First-principles data

trigonal TiSiC₂ (P3m1, no. 156) was studied in PET-OMAD-S (machine-learned potential), where its ΔHf equals -0.11 eV/atom.
Within PET-OMat-S (machine-learned potential), trigonal Zn₂MgSSe₂ (P3̄m1, no. 164) is found to have a ΔHf of -0.68 eV/atom.
monoclinic Hf₃SiO₈ (P2/m, no. 10) was studied in DFT-PBEsol, where its ΔHf equals -3.33 eV/atom.
orthorhombic Ti₄NbZr₃Si₈ (Pmm2, no. 25) was studied in DFT-r2SCAN (remark: doubtful: it includes the strain energy of another functional's geometry), where its ΔHf equals -0.49 eV/atom.
Within DFT-r2SCAN, L12 PtNi3 (Pm-3m) (remark: doubtful: it includes the strain energy of another functional's geometry) is found to have a ΔHf of -0.09 eV/atom.
Experimentally, Mg3P2O8 (P21/c) has a formation enthalpy of -3780.7 kJ/mol, or -3.0142 eV/atom (298 K). Within DFT-PBEsol, farringtonite Mg3P2O8 (P21/c) (remark: doubtful: it includes the strain energy of another functional's geometry) is found to have a ΔHf of -2.69 eV/atom.
Experiment gives PtGe (Pnma) a formation enthalpy of -90.79 kJ/mol (direct synthesis calorimetry). Within PET-MAD-S 1.6 (machine-learned potential), trigonal PtGe (P3̄m1, no. 164) is found to have a ΔHf of -0.15 eV/atom.
Within DFT-PBE, cubic TaZnO₃ (Pm3̄m, no. 221) is found to have a ΔHf of -1.92 eV/atom.
tetragonal CoNiSi₂ (P4/mmm, no. 123) was studied in DFT-r2SCAN (remark: doubtful: it includes the strain energy of another functional's geometry), where its ΔHf equals -0.27 eV/atom.
rhombohedral ordered Ta₀.₅Nb₀.₅W₂.₅Mo₀.₅ (R3m, no. 160) was studied in DFT-PBEsol, where its ΔHf equals -0.07 eV/atom.
NbP (P-6m2) was studied in PET-OMat-S (machine-learned potential), where its ΔHf equals -0.99 eV/atom.
hexagonal NbZr₂N₃ (P6̄, no. 174) was studied in SevenNet-0 (machine-learned potential), where its ΔHf equals -1.24 eV/atom.
Within DFT-PBEsol, monoclinic ordered FeGa₁.₅Al₁.₅ (P2/m, no. 10) (remark: doubtful: it includes the strain energy of another functional's geometry) is found to have a ΔHf of -0.30 eV/atom.
trigonal ordered Ge₀.₂₅Si₀.₇₅O₂ (P321, no. 150) was studied in DFT-PBEsol, where its ΔHf equals -2.46 eV/atom.
Within DFT-PBEsol, monoclinic ordered SnSe₀.₅Te₁.₅ (Pm, no. 6) is found to have a ΔHf of -0.18 eV/atom.
orthorhombic ordered MgHf₀.₅Ti₀.₅O₃ (Pmm2, no. 25) was studied in MACE-MPA-0 (machine-learned potential), where its ΔHf equals -2.96 eV/atom.